DFT results

HISS gives Zr4CN3 (P-3m1) a mean density of states in a window of roughly ±0.2 eV centred on EF of 0.207 states/eV per atom.
DFT (PBEsol) predicts that Ti2VMoC4 (R3m) has a bulk modulus B of 305 GPa.
DFT (PBEsol) gives YScCu2O4 (P-3m1) an electron effective mass m* of 0.87 mₑ.
HSE06 hybrid DFT gives CdHg5S2Se4 (P1) (remark: doubtful: it includes the strain energy of another functional's geometry) an excess enthalpy over a mechanical mixture of Cc Cd3SSe2 and Cc Hg3SSe2 of 0.004 meV atom⁻¹.
r²SCAN+D3(BJ) predicts that ordered Hf0.25Ti0.25Zr0.5S2 (C2) has a V/N of 21.7 Å³/atom.
mBEEF predicts that the neutral Li interstitial (Li_i) in ordered BaZr0.5Ti0.5O3 (Fm-3m) (40 atoms/cell) has a computed largest gap near EF of 3.036 eV and a computed occupied-unoccupied gap of 0.000 eV. Experimentally, undoped BaZr0.5Ti0.5O3 (alloy, Pm-3m) has a band gap of 3.3 eV (diffuse reflectance).
HSE06 hybrid DFT predicts that a CaCu2S2(11-20) slab (P-3m1) (11.5-Å-thick slab) has an ionisation energy of 4.63 eV.
TASK gives TiVCoAl (F-43m) (remark: doubtful) a largest local spin magnetic moment μ_spin of 2.658 Bohr magnetons.
r2SCAN meta-GGA predicts that K2Pb2Ge2O7 (P-3) has a length of lattice vector a of 5.785 Å and a cell parameter along the c axis of 7.916 Å.
DFT-LDA gives neutral Ag on the Mg site (AgMg) (next to 4 Ag, 3 Ga and 7 Mg) in Mg6Ag2Ga (P-3m1) (36 atoms/cell) a mean density of states in a window of roughly ±0.4 eV centred on EF of 0.280 states/eV per atom.
r2SCAN meta-GGA predicts that the (10-11) surface of NiCu (R-3m) (6.4 Å film) has a ⟨dNN⟩ of 2.425 Å, a separation of the film's two opposite outermost atomic planes of 5.732 Å and a smallest interatomic separation of 2.386 Å.
DFT-LDA predicts that CoNiSi (Pnma) has a mean density of states in a window of roughly ±0.4 eV centred on EF of 0.791 states/eV per atom.